DFT results

## WS2, ultrathin sheet
GGA-PBEsol results
E_vac − E_CBM: 3.76 eV

## wurtzite SiGe, +2.4% biaxial strain in the (10-10) plane, other dimensions held
GGA-PBE results
remark: without LO-TO splitting
highest optical phonon frequency at Γ: 383 cm^-1
experimental value: Si0.5Ge0.5 (diamond-type random alloy, Fd-3m): highest zone-centre phonon 490 cm⁻¹ (film, 300 K, Raman scattering)

## Sn6P3I2Cl in C2/m, at 0.5 GPa
GGA-PBE results
volume per atom: 28.6 Å³ per atom

## TaHf2NbSi4 in Pmmm
PW91 results
DOS within ~0.2 eV of E_F: 0.441 states/eV per atom

## TiN, -1% uniaxial strain along [110]
PET-OMAD-S (machine-learned potential) results
volume per atom: 9.2 Å³ per atom
experimental value: unstrained TiN (Fm-3m): volume 9.51 Å³/atom (diffraction)

## La4S5O in Cm
MACE-MPA-0+D3(BJ) (machine-learned potential) results
volume per atom: 24.8 Å³ per atom

## Pb3HgSnS5 in I4mm, at 4 GPa
PET-OMat-S (machine-learned potential) results
volume per atom: 24.0 Å³ per atom

## Pd2Si in P63/mmc, at 6 GPa
r²SCAN results
cell parameter a: 4.142 Å
lattice parameter c: 5.538 Å
D_calc: 9.722 g/cm^3
average nearest-neighbor distance ⟨d_NN⟩: 2.516 Å
experimental value: Pd2Si (P-62m) at ambient pressure: density 9.59 g/cm³

## CoPd5I2, ultrathin sheet
GGA-PBEsol results
DOS within ~0.2 eV of E_F: 1.213 states/eV per atom
DOS spin polarization near E_F: -61.62 %
maximum spin magnetic moment on a single atom: 2.305 Bohr magnetons

## Mo4SSe5Te2 in P3m1, P3m1 order with 12% unlike pairs
GLLB-SC results
calculated bandgap energy: 0.55 eV

## MoTi4V2N7 in R3m, on the lattice of ZrTi4V2N7
GGA-PBEsol results
DOS within ~0.4 eV of E_F: 0.560 states/eV per atom

## RuC2 in Immm, on the lattice of RuB2
MS2 results
DOS within ~0.4 eV of E_F: 0.232 states/eV per atom

## ZrHfN2 in P4/mmm
GGA-PBEsol results
volume per atom: 11.6 Å³ per atom

## Sr2WMoO6 in Fm-3m
r²SCAN results
enthalpy of formation: -2.64 eV atom⁻¹

## ScInN2 in R-3m
GGA-PBEsol results
second-order elastic constant C13: 102.2 GPa
second-order elastic constant C33: 358.8 GPa
second-order elastic constant C44: 85.83 GPa

## Pb5Sn2S5Se2 in R3m, +1.5% biaxial strain in the (10-10) plane
GGA-PBE results
strain energy: 3.159 meV atom⁻¹
mean biaxial stress (tension positive): 1.257 GPa

## D022 VNi3
MACE-MPA-0 (machine-learned potential) results
volume per atom: 11.3 Å³ per atom
experimental value: volume 11.14 Å³/atom (diffraction)

## Mn2PBr in R3m
GGA-PBE results
remark: not the ground state
volume per atom: 25.3 Å³ per atom

## IrPd3Si4 in Pm, +3% uniaxial strain along [001], other dimensions held
GGA-PBE results
DOS within ~0.2 eV of E_F: 0.256 states/eV per atom
strain energy: 10.36 meV atom⁻¹
uniaxial stress (tension positive): 7.193 GPa

## MgZnHF3 in Cmcm
optB88-vdW results
enthalpy of formation: -2.55 eV atom⁻¹

## BaCuRuAs2 in I-4m2, +3% uniaxial strain along [001], other dimensions held
GGA-PBEsol results
DOS within ~0.2 eV of E_F: 0.759 states/eV per atom

## In2MnSnTe4 in I-42m
GGA-PBEsol results
enthalpy of formation: -0.10 eV atom⁻¹

## Sc2Sb2S3Te3 in Cm
PET-OMat-S+D3(BJ) (machine-learned potential) results
G_VRH: 20.57 GPa
Hill-averaged Young's modulus: 51.31 GPa

## Cs3Na2Cl5 in P4/mmm
GGA-PBE results
D_calc: 3.339 g/cm^3
average nearest-neighbor distance ⟨d_NN⟩: 3.374 Å
cell parameter a: 3.925 Å
lattice parameter c: 20.08 Å
mean Na-site bond distance (CN = 8): 3.274 Å

## BiVBr6, ultrathin sheet, +3% uniaxial strain along a shortest lattice vector, other dimensions held
GGA-PBEsol results
VBM depth below vacuum: 5.55 eV

## HfO2 in Pca21, at 10 GPa
GGA-PBEsol results
volume per atom: 10.5 Å³ per atom
experimental value: HfO2 (P21/c) at ambient pressure: volume 11.53 Å³/atom (diffraction)

## Zn3S2Te in I-4m2, -3% biaxial strain in the (001) plane
SevenNet-0 (machine-learned potential) results
lowest zone-centre optic mode frequency (negative when imaginary): 51.28 cm^-1

## MoSnS4 in P-6m2
r2SCAN+D3(BJ) results
remark: doubtful: the gap is so narrow that the bands may be inverted
CBM effective mass: 0.55 m_e

## Mn3S2Se in I-4m2, no spin
DFT-LDA results
remark: doubtful: it includes the strain energy of another functional's geometry
energy relative to the FM-initialized state: -558.1 meV per Mn atom

## HgPb3STe3 in Pmm2
r2SCAN+SOC results
remark: doubtful: it includes the strain energy of another functional's geometry
enthalpy of formation: -0.33 eV atom⁻¹

## LiGaAsCl in I212121, at 3 GPa
RPBE results
volume per atom: 22.7 Å³ per atom

## FePt2Ni in Pmmm
GGA-PBE results
net spin moment: 1.06 Bohr magnetons per atom